Computed values

crystal  space group  system  method  atomic volume [A^3/atom]  expt.
SnZrLi8O8  Amm2  -  PET-OMAD-S+D3(BJ) (machine-learned potential)  10  -
Au5W  Cmmm  -  r²SCAN  17  -
zinc(II) oxide  P6_3mc  -  GGA-PBEsol  12  -
Zr3TiSb4  P3m1  -  r²SCAN  24  -
K2NiF4-type dicalcium germanate  -  -0.75% biaxial strain in the (100) plane  HSE06  12  unstrained Ca2GeO4 (Pnma): volume 14.46 Å³/atom (295 K, diffraction)
Al4Cu2Ru  Cmmm  -  MACE-MPA-0 (machine-learned potential)  15  -
Re2W2S3Te5  P3m1  -  rVV10  23  -
Co5Mo  Cmmm  -3% biaxial strain in the (100) plane  r²SCAN  11  -
Ag3P11  Cm  at 1.5 GPa  GGA-PBEsol  19  Ag3P11 (Cm) at ambient pressure: volume 20.31 Å³/atom (diffraction)
SrMgCu2As2  P-3m1  -  GGA-PBEsol  19  -
NaCs2SbO4  I-4  at 2 GPa  r²SCAN  21  -
CoV  Pm-3m  +0.5% uniaxial strain along [110]  CHGNet 0.3.0 (machine-learned potential)  12  -